Relaxed structures from a DFT study of vanadium (V, which isn't a vacancy) on Pb's site in PbZrO3 (Pbam)

They can include metastable forms and reference structures, such as a clean host or a free molecule. Learned potentials proposed many of the starting structures, and made any amorphous part.

A periodic cell (O96Pb31VZr32, charge +1, atomic moments summing to 1.8 μB), relaxed in r2SCAN:
160
Lattice="0 11.8259 -8.2202 0 -11.8259 -8.2202 -11.8314 0 -8.2202" pbc="T T T"
Zr -10.274 -1.43 -22.575
O -11.55 0.356 -22.03
O -10.506 -1.862 -20.552
V -11.231 1.581 -20.559
O -10.471 3.475 -20.551
O -11.544 0.367 -19.079
O -5.848 0.027 -18.878
O -11.788 5.896 -18.757
O -11.824 -5.872 -18.649
O -8.713 -0.141 -18.616
Zr -10.434 -7.378 -18.488
Zr -10.274 -1.429 -18.529
Zr -7.452 1.459 -18.521
Zr -10.403 4.355 -18.546
O -9.119 -3.107 -18.27
O -6.141 -2.812 -18.272
O -11.685 -8.989 -18.204
O -5.763 2.847 -18.23
O -8.762 2.997 -18.171
O -11.795 2.922 -18.09
Pb -10.111 -4.408 -16.46
Pb -7.149 -1.504 -16.464
O -10.695 -1.159 -16.477
Pb -4.727 1.534 -16.456
Pb -10.611 1.553 -16.46
O -10.091 4.778 -16.477
O -7.74 7.031 -16.456
Pb -10.611 -10.275 -16.427
Pb -7.689 -7.472 -16.449
O -10.096 -7.055 -16.409
O -7.74 -4.798 -16.43
O -4.738 -1.184 -16.445
O -1.181 1.034 -16.434
O -7.089 1.104 -16.444
Pb -7.69 4.355 -16.437
Pb -10.112 7.414 -16.424
O -10.695 10.669 -16.408
O -11.787 -8.917 -14.78
O -8.759 -8.826 -14.711
O -11.692 2.847 -14.695
O -2.839 3.022 -14.673
O -9.114 -3.16 -14.62
O -3.185 -3.133 -14.633
O -6.128 -2.844 -14.593
O -5.763 2.832 -14.649
O -8.729 3.057 -14.646
O -9.118 8.719 -14.613
O -0.291 -2.678 -14.522
Zr -7.451 -10.368 -14.364
Zr -4.484 -7.386 -14.4
Zr -7.366 -4.442 -14.383
Zr -10.301 -1.475 -14.398
Zr -4.377 -1.477 -14.39
Zr -7.456 1.454 -14.394
Zr -1.571 1.473 -14.435
Zr -10.432 4.448 -14.396
Zr -4.516 4.449 -14.384
Zr -7.359 7.372 -14.388
Zr -10.404 -7.472 -14.339
O -8.837 -0.052 -14.256
O -2.844 -0.108 -14.253
O -8.716 11.688 -14.272
O -5.962 -5.95 -14.154
O -5.918 5.933 -14.249
O -11.819 5.959 -14.237
O -11.788 -5.932 -14.13
O -2.942 -5.914 -14.007
O -11.793 0.019 -14.01
O -5.878 0.012 -14.015
O -8.879 5.886 -14.026
O -2.923 5.861 -14.041
O -8.881 -6.034 -13.888
Pb -4.736 -10.395 -12.332
O -7.227 -10.009 -12.332
O -4.283 -7.746 -12.332
Pb -1.809 -7.372 -12.331
Pb -7.469 -7.262 -12.336
Pb -10.073 -4.443 -12.334
Pb -4.154 -4.447 -12.333
O -7.57 -4.09 -12.333
O -1.655 -4.026 -12.333
O -10.472 -1.807 -12.332
O -4.565 -1.846 -12.333
Pb -1.178 -1.612 -12.336
Pb -7.068 -1.486 -12.334
Pb -10.662 1.431 -12.32
Pb -4.794 1.487 -12.333
O -7.235 1.82 -12.332
O -1.335 1.901 -12.333
O -10.24 4.076 -12.333
O -4.319 4.082 -12.333
Pb -7.749 4.443 -12.329
Pb -1.776 4.508 -12.333
Pb -10.053 7.386 -12.334
Pb -4.115 7.415 -12.331
O -7.577 7.73 -12.332
O -4.575 9.957 -12.333
Pb -7.085 10.35 -12.332
O -8.88 -6.034 -10.779
O -2.941 -5.914 -10.658
O -11.797 0.015 -10.656
O -5.88 0.01 -10.652
O -8.881 5.886 -10.639
O -2.925 5.863 -10.626
O -5.96 -5.948 -10.511
O -2.848 -0.103 -10.413
O -8.847 -0.044 -10.408
O -5.92 5.931 -10.418
Zr -1.532 -10.374 -10.281
Zr -4.486 -7.384 -10.266
Zr -7.367 -4.441 -10.283
Zr -1.44 -4.427 -10.27
Zr -10.302 -1.478 -10.266
Zr -4.377 -1.478 -10.277
Zr -7.457 1.454 -10.27
Zr -4.515 4.449 -10.28
Zr -1.399 7.348 -10.29
Zr -7.36 7.373 -10.277
Zr -4.38 10.347 -10.284
Zr -1.568 1.473 -10.23
O -6.126 -2.845 -10.071
O -0.29 -2.679 -10.14
O -3.17 8.68 -10.069
O -0.205 9.01 -10.089
O -2.791 -8.764 -10.012
O -9.114 -3.16 -10.046
O -3.186 -3.134 -10.031
O -5.763 2.831 -10.018
O -2.839 3.022 -9.991
O -8.725 3.061 -10.024
Pb -1.266 10.279 -8.271
Pb -1.731 -7.451 -8.203
O -4.164 -7.034 -8.226
O -1.737 -4.736 -8.218
Pb -4.181 -4.384 -8.197
Pb -7.145 -1.506 -8.202
Pb -1.267 -1.546 -8.173
O -4.738 -1.184 -8.221
O -1.182 1.029 -8.232
O -7.091 1.105 -8.221
Pb -4.726 1.533 -8.207
Pb -1.722 4.368 -8.241
O -4.171 4.794 -8.22
O -1.736 7.095 -8.228
Pb -4.179 7.442 -8.248
O -3.168 -3.146 -6.38
O -6.14 -2.812 -6.395
O -0.203 -2.817 -6.356
O -5.763 2.847 -6.435
O -2.793 3.059 -6.436
Zr -1.399 -4.477 -6.155
Zr -4.379 -1.48 -6.161
Zr -1.53 1.452 -6.163
Zr -1.44 7.397 -6.175
O -2.913 -0.054 -6.011
O -5.847 0.028 -5.788
O -1.65 -4.106 -4.113
Pb -1.15 -1.496 -4.114
O -1.318 1.826 -4.113
O -2.914 -0.052 -2.214

A periodic cell (O96Pb31VZr32, charge -1, atomic moments summing to 3.3 μB), relaxed in r2SCAN:
160
Lattice="0 11.8259 -8.2202 0 -11.8259 -8.2202 -11.8314 0 -8.2202" pbc="T T T"
Zr -10.297 -1.45 -22.575
O -8.856 -0.032 -22.532
O -10.563 -1.799 -20.549
V -11.516 2.566 -20.549
O -10.087 4.03 -20.549
O -5.931 -0.026 -18.887
O -8.858 -0.031 -18.564
Zr -10.421 -7.413 -18.499
Zr -10.297 -1.451 -18.523
Zr -7.472 1.457 -18.506
Zr -10.377 4.44 -18.479
O -11.597 2.712 -18.433
O -6.098 -2.846 -18.264
O -5.72 2.786 -18.261
O -9.054 -3.092 -18.238
O -8.646 3.111 -18.216
Pb -7.638 -7.449 -16.46
Pb -10.113 -4.345 -16.479
Pb -7.148 -1.541 -16.468
O -4.767 -1.145 -16.453
Pb -10.592 1.464 -16.453
Pb -10.593 -10.361 -16.424
O -10.093 -7.11 -16.44
O -7.69 -4.794 -16.442
O -10.608 -1.132 -16.418
O -7.093 1.12 -16.44
Pb -4.698 1.493 -16.441
Pb -7.64 4.376 -16.419
O -10.094 4.716 -16.437
O -7.689 7.033 -16.435
Pb -10.113 7.482 -16.397
O -8.645 -8.713 -14.66
O -3.092 -3.066 -14.666
O -9.038 -3.085 -14.64
O -6.085 -2.86 -14.636
O -11.594 2.748 -14.583
O -5.707 2.77 -14.63
O -8.657 3.102 -14.62
O -2.751 3.097 -14.591
O -9.054 8.735 -14.639
Zr -7.473 -10.369 -14.371
O -11.597 -9.114 -14.446
Zr -10.377 -7.385 -14.399
Zr -4.507 -7.399 -14.381
Zr -7.345 -4.458 -14.39
Zr -10.301 -1.487 -14.38
Zr -4.395 -1.493 -14.392
Zr -7.45 1.45 -14.384
Zr -1.549 1.441 -14.409
Zr -10.42 4.413 -14.378
Zr -4.496 4.423 -14.368
Zr -7.344 7.364 -14.384
O -0.186 -0.238 -14.259
O -3.065 0.045 -14.34
O -5.961 5.86 -14.25
O -5.955 -5.96 -14.24
O -8.913 0.026 -14.224
O -3.021 5.942 -14.056
O -8.908 -5.911 -14.012
O -3.006 -5.9 -14.004
O -5.962 -0.047 -13.991
O -8.918 5.921 -14.01
Pb -4.764 -10.365 -12.328
O -7.239 -9.988 -12.328
O -4.311 -7.759 -12.329
Pb -7.679 -7.417 -12.33
Pb -1.802 -7.408 -12.329
Pb -10.028 -4.454 -12.328
Pb -4.11 -4.481 -12.328
O -7.563 -4.104 -12.329
O -1.636 -4.09 -12.328
O -10.504 -1.866 -12.329
O -4.568 -1.833 -12.328
Pb -7.078 -1.471 -12.328
Pb -1.192 -1.267 -12.329
O -1.417 1.394 -12.328
Pb -10.661 1.458 -12.329
Pb -4.752 1.457 -12.331
O -7.241 1.838 -12.328
O -10.186 4.051 -12.328
O -4.363 4.069 -12.328
Pb -7.712 4.426 -12.326
Pb -1.744 4.604 -12.331
Pb -10.034 7.35 -12.329
Pb -4.118 7.372 -12.33
O -7.565 7.718 -12.328
O -4.591 9.968 -12.329
Pb -7.053 10.342 -12.329
O -3.005 -5.901 -10.652
O -5.962 -0.046 -10.665
O -8.907 -5.913 -10.645
O -8.918 5.92 -10.646
O -3.024 5.941 -10.601
O -0.059 5.83 -10.475
O -5.954 -5.958 -10.417
O -0.059 -5.999 -10.442
O -0.186 -0.239 -10.397
O -8.914 0.025 -10.432
O -5.962 5.859 -10.406
Zr -1.534 -10.372 -10.288
Zr -4.507 -7.4 -10.277
Zr -7.345 -4.458 -10.267
Zr -1.414 -4.462 -10.29
Zr -10.302 -1.488 -10.277
Zr -4.395 -1.492 -10.265
O -3.064 0.044 -10.317
Zr -7.45 1.449 -10.273
Zr -4.497 4.422 -10.289
Zr -7.344 7.363 -10.272
Zr -1.418 7.382 -10.256
Zr -4.373 10.35 -10.272
Zr -1.548 1.442 -10.248
O -2.742 -8.714 -10.069
O -11.596 2.749 -10.073
O -2.754 3.094 -10.063
O -9.04 -3.087 -10.019
O -3.094 -3.068 -9.992
O -6.085 -2.861 -10.021
O -5.709 2.771 -10.026
O -8.658 3.101 -10.037
O -3.132 8.731 -10.024
O -0.146 8.943 -10.018
O -0.075 -2.983 -9.912
Pb -1.173 -1.505 -8.35
O -1.168 -10.63 -8.242
Pb -1.763 -7.448 -8.224
O -4.134 -7.095 -8.222
O -1.78 -4.844 -8.221
Pb -4.148 -4.411 -8.203
Pb -7.147 -1.542 -8.188
O -10.608 -1.132 -8.239
O -4.766 -1.146 -8.204
O -7.093 1.12 -8.216
O -1.168 1.197 -8.194
Pb -4.698 1.495 -8.217
Pb -1.764 4.378 -8.214
O -4.135 4.73 -8.214
O -1.78 6.981 -8.216
Pb -4.148 7.414 -8.236
Pb -1.173 10.318 -8.09
O -0.074 8.842 -6.525
O -3.131 -3.095 -6.411
O -0.143 -2.883 -6.419
O -6.097 -2.846 -6.391
O -5.719 2.786 -6.394
O -2.74 3.113 -6.367
Zr -1.416 -4.442 -6.182
Zr -4.372 -1.475 -6.165
Zr -1.533 1.454 -6.149
Zr -1.414 7.364 -6.147
O -0.062 -5.997 -5.962
O -2.983 0.015 -6.001
O -0.059 5.826 -5.994
O -5.931 -0.026 -5.769
O -0.034 -0.049 -5.763
O -1.65 -4.133 -4.109
Pb -1.156 -1.472 -4.107
O -1.323 1.837 -4.108
O -0.034 -0.048 -2.453
O -2.985 0.015 -2.216

A periodic cell (O96Pb31VZr32, charge -3, atomic moments summing to 3.2 μB), relaxed in r2SCAN:
160
Lattice="0 11.8259 -8.2202 0 -11.8259 -8.2202 -11.8314 0 -8.2202" pbc="T T T"
O -11.569 0.298 -22.57
O -10.315 -1.39 -20.551
V -11.608 0.283 -20.551
O -10.193 4.137 -20.551
O -5.819 0.11 -18.834
O -11.742 6.026 -18.657
O -11.746 -5.798 -18.647
Zr -10.416 -7.37 -18.472
Zr -10.309 -1.45 -18.482
Zr -4.391 -1.444 -18.462
O -11.571 0.296 -18.532
Zr -7.472 1.46 -18.505
Zr -10.434 4.43 -18.516
O -8.71 -0.126 -18.422
O -11.721 -8.895 -18.29
O -9.108 -3.103 -18.26
O -6.169 -2.727 -18.31
O -5.815 2.919 -18.214
O -8.773 3.044 -18.195
Pb -10.615 1.461 -16.554
O -7.704 -4.739 -16.452
Pb -7.182 -1.443 -16.457
Pb -7.655 4.356 -16.47
Pb -7.654 -7.47 -16.416
O -10.046 -6.954 -16.439
Pb -10.122 -4.39 -16.433
O -10.669 -1.152 -16.4
O -4.725 -1.17 -16.403
O -7.08 1.145 -16.43
Pb -4.725 1.53 -16.426
O -10.046 4.871 -16.442
O -7.704 7.087 -16.429
Pb -10.122 7.436 -16.449
Pb -10.617 -10.361 -16.333
O -11.828 -8.778 -14.826
O -8.773 -8.782 -14.688
O -5.814 2.929 -14.688
O -8.702 3.132 -14.664
O -2.854 3.053 -14.679
O -9.094 -3.106 -14.587
O -3.22 -3.145 -14.575
O -6.173 -2.766 -14.648
O -0.22 -2.724 -14.614
O -11.721 2.93 -14.589
O -9.109 8.721 -14.618
O -2.802 -0.08 -14.48
Zr -7.472 -10.364 -14.377
Zr -10.433 -7.396 -14.365
Zr -4.493 -7.375 -14.397
Zr -7.342 -4.426 -14.408
Zr -10.316 -1.449 -14.379
Zr -7.456 1.5 -14.358
Zr -1.496 1.525 -14.424
Zr -10.416 4.454 -14.41
Zr -4.516 4.465 -14.377
Zr -7.348 7.413 -14.386
Zr -10.309 10.377 -14.4
Zr -4.417 -1.472 -14.264
O -8.854 0 -14.316
O -11.742 -5.8 -14.225
O -5.838 -5.81 -14.219
O -11.744 6.029 -14.234
O -5.879 6 -14.23
O -2.873 -5.962 -14.07
O -8.81 -5.941 -14.008
O -11.802 0.064 -13.962
O -5.849 0.103 -13.999
O -2.878 5.879 -14.044
O -8.849 5.949 -13.941
Pb -4.738 -10.411 -12.33
O -7.274 -10.028 -12.33
O -4.266 -7.682 -12.331
Pb -7.757 -7.357 -12.328
Pb -1.788 -7.299 -12.331
Pb -10.056 -4.454 -12.331
Pb -4.186 -4.498 -12.334
O -1.619 -4.123 -12.331
O -7.546 -4.047 -12.331
O -5.058 -2.126 -12.329
O -10.484 -1.819 -12.331
Pb -7.253 -1.602 -12.343
Pb -1.937 -1.333 -12.331
Pb -4.603 1.274 -12.331
Pb -10.674 1.496 -12.331
O -7.484 1.841 -12.33
O -1.307 1.76 -12.331
O -10.176 4.13 -12.33
O -4.243 4.187 -12.33
Pb -7.73 4.446 -12.33
Pb -1.831 4.529 -12.332
Pb -10.047 7.319 -12.333
Pb -4.097 7.469 -12.333
O -7.537 7.834 -12.331
O -4.601 10.027 -12.33
Pb -7.093 10.301 -12.342
O -8.81 -5.942 -10.653
O -11.803 0.064 -10.698
O -5.845 0.106 -10.657
O -8.85 5.949 -10.719
O -2.873 -5.961 -10.59
O -2.877 5.876 -10.614
O -5.841 -5.813 -10.441
Zr -4.42 -1.473 -10.398
O -5.882 5.999 -10.43
Zr -1.541 -10.328 -10.293
Zr -4.494 -7.373 -10.265
Zr -7.342 -4.423 -10.254
Zr -1.412 -4.392 -10.297
Zr -10.314 -1.449 -10.283
O -8.854 0 -10.346
Zr -7.457 1.498 -10.305
Zr -4.517 4.465 -10.285
Zr -7.348 7.415 -10.276
Zr -1.411 7.412 -10.266
O -2.801 -0.083 -10.181
Zr -1.497 1.525 -10.238
O -9.094 -3.106 -10.074
O -3.217 -3.142 -10.083
O -3.198 8.709 -10.088
O -0.232 9.075 -10.105
O -2.855 -8.773 -9.976
O -6.166 -2.773 -10.005
O -0.221 -2.724 -10.048
O -5.818 2.931 -9.97
O -2.858 3.049 -9.98
O -8.704 3.131 -9.996
O 0.001 3.047 -9.838
O -1.181 -10.676 -8.283
Pb -1.273 -1.44 -8.262
O -10.667 -1.153 -8.262
O -4.726 -1.169 -8.255
Pb -1.76 -7.425 -8.214
O -4.177 -6.979 -8.213
O -1.764 -4.68 -8.223
Pb -4.181 -4.371 -8.25
Pb -7.182 -1.442 -8.206
O -7.081 1.143 -8.23
O -1.182 1.15 -8.159
Pb -4.725 1.53 -8.24
Pb -1.762 4.401 -8.23
O -4.177 4.848 -8.228
O -1.764 7.146 -8.217
Pb -4.182 7.455 -8.194
Pb -1.271 10.385 -8.184
O -2.854 3.053 -6.465
O -3.199 -3.118 -6.351
O -5.814 2.917 -6.446
O -6.175 -2.722 -6.342
O -0.232 -2.75 -6.334
Zr -1.41 -4.414 -6.176
Zr -4.389 -1.443 -6.2
O -8.703 -0.132 -6.233
Zr -1.54 1.499 -6.149
Zr -1.411 7.433 -6.145
O -2.917 -0.029 -5.98
O -5.819 0.109 -5.821
O -1.647 -4.084 -4.11
Pb -1.174 -1.459 -4.111
O -1.366 1.895 -4.111
O -2.918 -0.029 -2.24

A periodic cell (O96Pb31VZr32, charge -2, atomic moments summing to 2.6 μB), relaxed in r2SCAN:
160
Lattice="0 11.8259 -8.2202 0 -11.8259 -8.2202 -11.8314 0 -8.2202" pbc="T T T"
Zr -10.29 -1.446 -22.58
O -8.875 -0.002 -22.531
O -10.567 -1.778 -20.551
V -11.461 2.544 -20.551
O -9.968 3.942 -20.551
O -5.961 -0.059 -18.896
O -8.876 -0.001 -18.57
Zr -10.412 -7.403 -18.494
Zr -10.291 -1.446 -18.522
Zr -7.468 1.465 -18.506
Zr -10.358 4.425 -18.509
O -11.523 2.644 -18.433
O -5.692 2.765 -18.296
O -9.016 -3.059 -18.229
O -6.032 -2.898 -18.243
O -8.628 3.113 -18.201
Pb -7.619 -7.421 -16.474
Pb -10.117 -4.331 -16.478
Pb -7.129 -1.541 -16.477
O -4.769 -1.102 -16.451
Pb -10.582 1.462 -16.474
O -10.111 4.702 -16.457
Pb -10.581 -10.365 -16.409
O -10.112 -7.127 -16.425
O -7.69 -4.784 -16.433
O -10.577 -1.149 -16.417
O -7.079 1.119 -16.441
Pb -4.682 1.511 -16.438
Pb -7.622 4.406 -16.411
O -7.69 7.043 -16.448
Pb -10.117 7.491 -16.402
O -8.624 -8.71 -14.676
O -3.019 -2.994 -14.664
O -5.687 2.771 -14.653
O -9.016 8.765 -14.651
O -9.027 -3.078 -14.622
O -6.077 -2.838 -14.622
O -11.574 2.744 -14.581
O -8.632 3.127 -14.61
O -2.713 3.157 -14.515
Zr -7.468 -10.361 -14.375
O -11.522 -9.183 -14.448
Zr -10.358 -7.401 -14.374
Zr -4.501 -7.388 -14.378
Zr -7.332 -4.447 -14.397
Zr -10.294 -1.473 -14.383
Zr -4.37 -1.488 -14.4
Zr -7.436 1.462 -14.392
Zr -1.534 1.467 -14.397
Zr -10.412 4.422 -14.387
Zr -4.472 4.433 -14.352
Zr -7.348 7.362 -14.39
O -0.203 -0.263 -14.31
O -3.073 0.091 -14.336
O -6.059 5.782 -14.315
O -3.232 6.165 -14.283
O -5.966 -5.967 -14.238
O -8.892 0.032 -14.224
O -8.916 -5.903 -14.005
O -3.02 -5.868 -14.013
O -5.949 -0.022 -13.967
O -8.964 5.961 -14.031
Pb -4.756 -10.335 -12.33
O -7.24 -9.992 -12.33
O -4.304 -7.755 -12.33
Pb -7.639 -7.417 -12.334
Pb -1.78 -7.408 -12.329
Pb -4.09 -4.475 -12.331
Pb -9.984 -4.401 -12.33
O -7.555 -4.106 -12.331
O -1.621 -4.1 -12.33
O -10.502 -1.841 -12.331
O -4.543 -1.813 -12.331
Pb -7.058 -1.459 -12.331
Pb -1.186 -1.251 -12.332
O -1.313 1.309 -12.331
Pb -10.656 1.504 -12.324
Pb -4.756 1.454 -12.337
O -7.219 1.882 -12.331
O -10.21 4.063 -12.331
O -4.562 4.164 -12.33
Pb -7.647 4.42 -12.331
Pb -1.466 4.595 -12.331
Pb -10.038 7.328 -12.332
Pb -4.137 7.335 -12.331
O -7.549 7.688 -12.33
O -4.559 9.957 -12.331
Pb -7.037 10.369 -12.331
O -8.915 -5.904 -10.656
O -5.95 -0.022 -10.693
O -3.021 -5.868 -10.648
O -8.965 5.961 -10.63
O -0.077 5.813 -10.491
O -5.966 -5.966 -10.423
O -0.087 -6.026 -10.441
O -0.203 -0.264 -10.352
O -8.897 0.035 -10.439
O -3.234 6.166 -10.378
Zr -1.52 -10.36 -10.282
Zr -4.503 -7.388 -10.283
Zr -7.332 -4.448 -10.265
Zr -1.415 -4.447 -10.285
Zr -10.294 -1.474 -10.279
Zr -4.371 -1.487 -10.263
O -3.071 0.088 -10.324
Zr -7.434 1.461 -10.27
Zr -1.535 1.466 -10.264
Zr -4.473 4.432 -10.308
O -6.061 5.782 -10.344
Zr -7.349 7.362 -10.271
Zr -1.423 7.389 -10.281
Zr -4.355 10.364 -10.272
O -2.704 -8.677 -10.113
O -11.572 2.742 -10.087
O -8.633 3.126 -10.053
O -2.715 3.156 -10.144
O -9.028 -3.079 -10.042
O -3.022 -2.997 -9.997
O -6.078 -2.839 -10.04
O -5.693 2.776 -10.003
O -0.114 8.909 -10.029
O -0.032 -3.005 -9.9
O -3.035 8.857 -9.941
Pb -1.175 -1.519 -8.355
Pb -4.126 7.361 -8.362
Pb -1.744 -7.429 -8.257
O -1.186 -10.573 -8.233
O -4.128 -7.16 -8.243
O -1.733 -4.846 -8.221
Pb -7.128 -1.542 -8.184
O -10.576 -1.148 -8.245
O -4.769 -1.103 -8.21
O -7.082 1.118 -8.22
O -1.187 1.25 -8.208
Pb -4.683 1.512 -8.223
Pb -1.743 4.395 -8.183
O -4.128 4.668 -8.197
O -1.732 6.981 -8.22
Pb -4.126 -4.462 -8.08
Pb -1.175 10.305 -8.086
O -3.035 -2.969 -6.5
O -0.032 8.822 -6.541
O -6.032 -2.898 -6.417
O -0.112 -2.918 -6.412
O -5.691 2.765 -6.365
O -2.704 3.148 -6.329
Zr -1.422 -4.437 -6.16
Zr -4.354 -1.461 -6.169
Zr -1.518 1.466 -6.159
Zr -1.415 7.378 -6.156
O -0.077 -6.013 -5.951
O -3.009 0.069 -5.985
O -0.085 5.802 -6
O -5.961 -0.059 -5.765
O -0.038 -0.052 -5.796
O -1.736 -4.025 -4.111
Pb -1.167 -1.443 -4.11
O -1.287 1.839 -4.111
O -0.039 -0.051 -2.425
O -3.01 0.07 -2.235

A periodic cell (O96Pb31VZr32, atomic moments summing to 2.7 μB), relaxed in r2SCAN:
160
Lattice="0 11.8259 -8.2202 0 -11.8259 -8.2202 -11.8314 0 -8.2202" pbc="T T T"
Zr -10.289 -1.389 -22.566
O -11.608 0.233 -22.054
O -10.474 -1.899 -20.555
O -10.307 3.737 -20.586
V -11.131 1.648 -20.203
O -11.807 0.048 -18.983
O -5.9 -0.014 -18.88
O -8.89 0.035 -18.67
O -11.826 -5.905 -18.648
Zr -10.407 -7.372 -18.493
Zr -10.295 -1.435 -18.534
Zr -7.444 1.461 -18.515
Zr -10.377 4.398 -18.55
O -11.564 2.692 -18.36
O -9.066 -3.08 -18.264
O -11.643 -9.007 -18.225
O -6.094 -2.835 -18.248
O -5.706 2.806 -18.25
O -8.65 3.091 -18.237
Pb -7.676 -7.449 -16.458
Pb -10.094 -4.401 -16.468
O -10.657 -1.126 -16.456
O -10.086 4.72 -16.477
O -7.716 7.032 -16.456
Pb -10.596 -10.277 -16.44
O -10.038 -7.027 -16.441
O -7.706 -4.776 -16.436
Pb -7.104 -1.533 -16.447
O -4.714 -1.167 -16.442
O -1.159 1.035 -16.437
O -7.085 1.122 -16.448
Pb -10.587 1.515 -16.431
Pb -4.686 1.537 -16.439
Pb -7.66 4.367 -16.43
Pb -10.09 7.466 -16.405
O -10.669 10.658 -16.423
O -11.769 -8.882 -14.865
O -8.722 -8.802 -14.724
O -2.788 3.039 -14.651
O -9.094 -3.147 -14.604
O -3.165 -3.128 -14.634
O -6.11 -2.825 -14.617
O -0.244 -2.722 -14.566
O -11.643 2.818 -14.622
O -5.733 2.826 -14.64
O -8.691 3.068 -14.632
O -9.099 8.719 -14.62
Zr -7.441 -10.36 -14.374
Zr -4.483 -7.385 -14.377
Zr -7.338 -4.452 -14.39
Zr -10.283 -1.469 -14.393
Zr -4.34 -1.459 -14.385
Zr -7.434 1.461 -14.393
Zr -1.457 1.475 -14.37
Zr -10.412 4.445 -14.398
Zr -4.483 4.44 -14.384
Zr -7.341 7.374 -14.392
Zr -10.391 -7.453 -14.349
O -8.833 -0.034 -14.252
O -8.693 11.686 -14.312
O -11.769 -5.907 -14.197
O -5.915 -5.923 -14.197
O -2.825 -0.078 -14.241
O -11.806 5.946 -14.249
O -5.897 5.929 -14.242
O -2.929 -5.926 -14.014
O -11.798 0.004 -14.007
O -5.865 0.011 -14.022
O -8.858 5.887 -14.039
O -2.924 5.885 -14.032
O -8.849 -5.994 -13.947
Pb -10.041 -4.419 -12.379
Pb -7.051 -1.482 -12.355
Pb -10.036 7.412 -12.36
Pb -7.065 10.358 -12.375
Pb -4.734 -10.38 -12.318
O -7.21 -10.003 -12.342
O -4.272 -7.754 -12.328
Pb -1.797 -7.37 -12.319
Pb -7.601 -7.337 -12.316
Pb -4.115 -4.45 -12.343
O -7.557 -4.079 -12.338
O -1.635 -4.074 -12.331
O -10.474 -1.831 -12.334
O -4.569 -1.85 -12.342
Pb -1.143 -1.453 -12.35
Pb -10.664 1.461 -12.328
Pb -4.757 1.476 -12.317
O -7.221 1.822 -12.334
O -1.338 1.892 -12.31
O -10.203 4.077 -12.334
O -4.285 4.076 -12.326
Pb -7.728 4.447 -12.336
Pb -1.783 4.453 -12.294
Pb -4.1 7.389 -12.339
O -7.549 7.737 -12.34
O -4.572 9.966 -12.337
O -8.886 -5.982 -10.758
O -2.957 -5.915 -10.655
O -11.81 -0.011 -10.66
O -5.904 -0.012 -10.669
O -8.866 5.902 -10.65
O -2.951 5.901 -10.642
O -5.956 -5.959 -10.47
O -0.009 5.84 -10.479
O -8.855 -0.023 -10.411
O -2.954 -0.033 -10.427
O -5.918 5.911 -10.416
Zr -1.522 -10.377 -10.263
Zr -4.48 -7.385 -10.261
Zr -7.349 -4.448 -10.286
Zr -1.42 -4.438 -10.28
Zr -10.289 -1.476 -10.268
Zr -4.394 -1.494 -10.278
Zr -7.441 1.451 -10.278
Zr -4.499 4.451 -10.277
Zr -7.347 7.382 -10.284
Zr -1.397 7.352 -10.285
Zr -4.372 10.345 -10.287
Zr -1.581 1.44 -10.232
O -6.105 -2.853 -10.064
O -0.207 -2.786 -10.051
O -3.141 8.705 -10.055
O -0.18 8.989 -10.072
O -2.763 -8.759 -10.007
O -9.081 -3.134 -10.033
O -3.155 -3.112 -10.034
O -5.707 2.801 -10.039
O -8.683 3.075 -10.036
O -2.754 3.097 -10.018
Pb -1.238 10.292 -8.257
Pb -1.699 -7.48 -8.18
O -4.162 -7.05 -8.219
O -1.748 -4.741 -8.218
Pb -4.149 -4.398 -8.205
Pb -1.212 -1.568 -8.199
Pb -7.152 -1.508 -8.195
O -4.736 -1.163 -8.223
O -7.057 1.112 -8.226
O -1.161 1.135 -8.219
Pb -4.705 1.518 -8.204
Pb -1.751 4.402 -8.195
O -4.123 4.778 -8.214
O -1.751 7.057 -8.223
Pb -4.166 7.447 -8.24
O -3.148 -3.123 -6.393
O -6.126 -2.802 -6.395
O -0.19 -2.814 -6.396
O -5.73 2.829 -6.423
O -2.764 3.081 -6.405
Zr -1.392 -4.478 -6.16
Zr -4.361 -1.473 -6.169
Zr -1.415 7.405 -6.159
Zr -1.519 1.462 -6.149
O -2.914 -0.032 -6.018
O -5.85 0.019 -5.785
O -1.625 -4.099 -4.114
Pb -1.136 -1.486 -4.113
O -1.31 1.828 -4.1
O -2.936 -0.026 -2.216
